1. Hg5Se2Te3 [R3m]: DFT (r2SCAN) volume 33.1 Å³ per atom
2. B2NP [P-6m2]: rVV10 elastic constant C33 33.41 GPa, elastic constant C44 7.94 GPa
3. ordered Hf0.5Zr0.5NbO4 [Pmm2], +0.5% (001) biaxial strain: DFT-PBEsol (remark: doubtful: the average over energy may be far from the value at the Fermi level itself, and can even change the other way) density of states within about 0.4 eV of the Fermi level 0.486 states/eV per atom
4. LaScSi2O7 [C2], at 4 GPa: DFT-PBEsol hole mass (harmonic mean over directions) 1.481 m_e
5. ordered In0.75Ga0.25Se [P3m1], ε_biax = -3% in the (0001) plane, all other strains zero: PBE+D3(BJ) (remark: without LO-TO splitting) highest zone-center phonon frequency 271 cm⁻¹
6. In2GaAl3P6 [Cm]: PET-MAD-S 1.6 (machine-learned potential) (remark: without LO-TO splitting) highest zone-center phonon frequency 429 cm⁻¹
7. K3NbO8 [I-42m]: DFT-PBEsol computed smallest direct gap 2.945 eV
8. Nb3VCN3 [Pmm2]: rSCAN density of states within about 0.2 eV of the Fermi level 0.520 states/eV per atom
9. ScGaN2 [Pmc21]: DFT-PBEsol hole mass (harmonic mean over directions) 3.760 m_e
10. KCdCO3F [P-6m2]: DFT-PBE density 3.755 g/cm³, mean distance to the nearest neighbour 1.778 Å, lattice constant a 5.123 Å, lattice constant c 4.485 Å, mean distance from the Cd site to its 2 nearest neighbours 2.243 Å [observed: a = 5.132, c = 4.432 Å (293 K, diffraction)]
11. tetragonal KNbO3, under uniaxial strain of +2.4% in the [100] direction: CHGNet 0.3.0+D3(BJ) (machine-learned potential) energy relative to the unstrained cell 5.519 meV/atom, uniaxial stress, positive in tension 5.668 GPa
12. HfSeTe, sheet, +1.2% biaxial strain in its plane: DFT-PBE ionization potential 4.76 eV
13. ordered Sr0.875Ca0.125TiO3 [Pm-3m], -0.5% (111) biaxial strain: rigid-ion Morse (force field) energy relative to the unstrained cell 0.717 meV/atom, mean in-plane stress, positive in tension -1.933 GPa
14. Hf3ReS4Se4 [P3m1], at 4 GPa: PBE+D3(BJ) density of states within about 0.4 eV of the Fermi level 0.339 states/eV per atom, spin polarisation near the Fermi level 2.52 %, largest spin moment on one atom 0.179 μB
15. ScTaPd6 [P4/mmm], under uniaxial strain of +1.5% in the [001] direction: DFT-PBEsol energy relative to the unstrained cell 1.971 meV/atom, uniaxial stress, positive in tension 3.063 GPa
16. MnCoPtNi [Pmmm]: DFT-PBEsol net magnetic moment 1.37 μB per atom
17. B1 InN: PET-MAD-S 1.6 (machine-learned potential) (remark: without LO-TO splitting) highest zone-center phonon frequency 285 cm⁻¹ [observed: InN (F-43m): highest zone-centre phonon = 457 cm⁻¹ (film, Raman scattering)]
18. ordered PbZr0.5Ti0.5O3 [Pmm2], Pm starting geometry: MACE-MPA-0 (machine-learned potential) energy relative to the Pmm2 structure 0.00 meV/atom
19. rock-salt HfN: DFT-PBEsol density of states within about 0.2 eV of the Fermi level 0.304 states/eV per atom, mean Fermi velocity 10.92 10⁵ m/s
20. antiperovskite Sc3BIn [Pm-3m]: MS2 density of states within about 0.2 eV of the Fermi level 0.866 states/eV per atom
21. TiW2NbSi4 [Pmm2], +2.4% uniaxial strain along [100]: PW91 density of states within about 0.2 eV of the Fermi level 0.515 states/eV per atom
22. La2AlNiO6 [P4/mmm], -0.5% biaxial strain in the (001) plane: DFT-PBEsol lattice constant a 3.777 Å, lattice constant c 7.541 Å, density 7.092 g/cm³, mean distance to the nearest neighbour 2.035 Å, shortest distance from O to its first shell of neighbours 1.874 Å, longest distance from O to its first shell of neighbours 1.896 Å
23. Co2OS [P-6m2], at 2.5 GPa: DFT-PBEsol (remark: doubtful) density of states within about 0.2 eV of the Fermi level 0.599 states/eV per atom
24. Sr2AlNbO6 [P4/mmm]: DFT-PBEsol (remark: doubtful) hole mass (harmonic mean over directions) 1.347 m_e